First-principles data

Compound  Space group  Case  Method  Result  measured
B1 zinc monoxide  -  -  PBEsol  lattice parameter a 4.267 angstrom; ρ_calc 6.956 g/cm³; nearest-neighbor distance averaged over all atoms 2.134 angstrom; minimum distance between any two atoms 2.134 angstrom  a = 4.28 Å (NaCl type), density = 6.91 g/cm³ (rock salt)
Pd₂LaGe₂  I4/mmm  -  PBEsol  lattice parameter a 4.339 angstrom; unit cell dimension c 10.09 angstrom; ρ_calc 8.694 g/cm³; nearest-neighbor distance averaged over all atoms 2.669 angstrom; minimum distance between any two atoms 2.503 angstrom  a = 4.338, c = 10.063 Å (CeAl2Ga2 type)
shandite Sn₂Rh₃S₂  R-3m  -  PBEsol  lattice parameter a 5.627 angstrom; unit cell dimension c 13.28 angstrom  a = 5.612 Å (293 K, X-ray diffraction)
Co5Ge2Si3  P4/mmm  -  PBEsol  lattice parameter a 2.750 angstrom; unit cell dimension c 14.61 angstrom; ρ_calc 7.879 g/cm³; nearest-neighbor distance averaged over all atoms 2.396 angstrom; minimum distance between any two atoms 2.340 angstrom  -
Mg2SnSiN4  C2  -  PBEsol  lattice parameter a 10.05 angstrom; unit cell dimension b 4.714 angstrom; unit cell dimension c 9.311 angstrom  -
ordered HfS₀.₅SeTe₀.₅  P3m1  I dopant on a Se site (site 2 of 2), x_I = 12.5%  r2SCAN+D3(BJ)  lattice parameter a 3.771 angstrom; unit cell dimension c 12.77 angstrom; mean dopant–neighbour distance over the 3 closest atoms 2.939 angstrom; change in average atomic volume 1.537 %  -
ordered W₀.₂₅Mo₀.₇₅S₀.₂₅Te₁.₇₅  Pm  Cl dopant on a S site, 1 out of 4  PBE+D3(BJ)  lattice parameter a 6.288 angstrom; unit cell dimension b 3.413 angstrom; unit cell dimension c 13.46 angstrom; mean dopant–neighbour distance over the 3 closest atoms 2.490 angstrom; change in average atomic volume 0.634 %  -
ordered Hf₀.₂₅Ti₀.₇₅O₂  Immm  Ta dopant on a Ti site (site 2 of 2), 1 out of 9  PBEsol  lattice parameter a 6.055 angstrom; unit cell dimension b 6.591 angstrom; unit cell dimension c 6.609 angstrom; mean dopant–neighbour distance over the 6 closest atoms 1.986 angstrom; change in average atomic volume 1.305 %  -
ordered Mg₀.₅Zn₀.₅O  P3m1  Al dopant on a Mg site (site 2 of 3), x_Al = 16.7%  PBEsol  lattice parameter a 3.251 angstrom; unit cell dimension c 15.69 angstrom; mean dopant–neighbour distance over the 4 closest atoms 1.873 angstrom; change in average atomic volume 0.865 %  -
Ni₃Fe₂  R-3m  -  PBE  lattice parameter a 2.509 angstrom; unit cell dimension c 30.99 angstrom  -
TiMoCu2  Pmn21  -  PBE  lattice parameter a 4.405 angstrom; unit cell dimension b 4.802 angstrom; unit cell dimension c 5.305 angstrom; ρ_calc 8.018 g/cm³; nearest-neighbor distance averaged over all atoms 2.593 angstrom; minimum distance between any two atoms 2.591 angstrom  -
RuCuAl3  I4mm  Sn substituting for Al (next to 2 Al, 4 Cu and 4 Ru), 1 in 15  PBE  lattice parameter a 3.202 angstrom; unit cell dimension c 13.95 angstrom; mean dopant–neighbour distance over the 10 closest atoms 2.779 angstrom; change in average atomic volume 2.503 %  -
Li2AuP  P63/mmc  -  PBE  lattice parameter a 4.294 angstrom; unit cell dimension c 7.790 angstrom; ρ_calc 6.457 g/cm³; nearest-neighbor distance averaged over all atoms 2.528 angstrom; minimum distance between any two atoms 2.479 angstrom  -
PbGeCSi  P3m1  As dopant on a Si site (4-fold site), -2.4% equibiaxial strain parallel to (0001), As doping level 12.5%  PBEsol  lattice parameter a 3.727 angstrom; unit cell dimension c 12.71 angstrom; mean dopant–neighbour distance over the 4 closest atoms 2.441 angstrom; change in average atomic volume 0.751 %  -
VWS₂Te₂  P-6m2  -  PBE+D3(BJ)  lattice parameter a 3.267 angstrom; unit cell dimension c 13.07 angstrom  -
1T-SnSSe  -  As dopant on a S site, 1 out of 9  PBE+D3(BJ)  lattice parameter a 3.793 angstrom; unit cell dimension c 5.660 angstrom; mean dopant–neighbour distance over the 3 closest atoms 2.731 angstrom; change in average atomic volume -2.127 %  -